Calculated properties

HfAl2F8 (C2/m), (010) biaxial strain, ε = +1%; DFT-r2SCAN; volume per atom: 13.4 Å³/atom
TaMoCo5Ni (P4/mmm); r²SCAN+rVV10; volume per atom: 11.5 Å³/atom
Rb2VBr5 (I4mm); SevenNet-l3i5 (machine-learned potential); volume per atom: 38.3 Å³/atom
ordered Sc3Cu2Al0.5In0.5 (Fmmm); PET-OMat-S (machine-learned potential); volume per atom: 18.5 Å³/atom
Lu2SSe2 (Immm), ε_[001] = -2%, uniaxial; DFT-PBEsol; volume per atom: 24.7 Å³/atom
ordered MgSe0.125Te0.875 (Fmm2), (100) biaxial strain, ε = +1.5%; DFT-r2SCAN; volume per atom: 33.2 Å³/atom
Pd5ZnBi (P4/mmm), (001) biaxial strain, ε = +1%; PET-MAD-S 1.6 (machine-learned potential); volume per atom: 17.2 Å³/atom
FeCo5Al4 (P4/mmm); DFT-PBEsol; volume per atom: 11.2 Å³/atom
Sn3Se2Te (P-3m1); rev-vdW-DF2; volume per atom: 28.9 Å³/atom
C18H10Cl2O2S2 (P-1), +1.5% uniaxial strain along [100]; PET-OMAD-S+D3(BJ) (machine-learned potential); volume per atom: 10.7 Å³/atom; vs measured: unstrained C18H10Cl2O2S2 (P-1): volume = 11.20 Å³/atom (130 K, diffraction)
BiTeS (C2/m), (001) biaxial strain, ε = -1%; DFT-PBEsol; volume per atom: 29.1 Å³/atom
SmRh3B (Pm-3m); SevenNet-l3i5 (machine-learned potential); volume per atom: 15.3 Å³/atom; vs measured: volume = 14.76 Å³/atom (diffraction)
Ag2Sb2MnS6 (C2/m); r²SCAN+rVV10; volume per atom: 20.7 Å³/atom
A15 Ta; DFT-PBEsol; volume per atom: 18.1 Å³/atom; vs measured: Ta (P-421m): volume = 18.34 Å³/atom (diffraction)
PdCu2 (C2/m), at 16 GPa; DFT-r2SCAN; volume per atom: 11.7 Å³/atom
Ta3Co7NiAl (P3m1); HSEsol (remark: doubtful: the cell isn't fully relaxed); volume per atom: 12.8 Å³/atom
BeSe2 (Pnnm), external pressure of 4 GPa; r²SCAN-L; volume per atom: 17.0 Å³/atom
face-centered cubic Ir, (110) biaxial strain, ε = +3%; DFT-PBEsol; volume per atom: 14.7 Å³/atom; vs measured: unstrained Ir (Fm-3m): volume = 14.15 Å³/atom (diffraction)
C3H6N8 (P-1), at 4 GPa; r²SCAN+D3(BJ); volume per atom: 7.4 Å³/atom; vs measured: C3H6N8 (P-1) at ambient pressure: volume = 8.57 Å³/atom (150 K, diffraction)
ordered AgAl0.25Ga0.75Te2 (P1); PET-OMAD-S+D3(BJ) (machine-learned potential); volume per atom: 27.6 Å³/atom
ordered CsZnSb0.5P0.5 (P-6m2), 0% unlike-species pairs, P-6m2 ordering; PET-OMAD-S (machine-learned potential); volume per atom: 31.5 Å³/atom
HRhS2 (Pmn21); r²SCAN+D3(BJ); volume per atom: 15.6 Å³/atom
TiTa7 (P4/mmm); EAM (force field); volume per atom: 18.0 Å³/atom
Cu5AuAgIn5 (Cm); DFT-PBEsol; volume per atom: 18.1 Å³/atom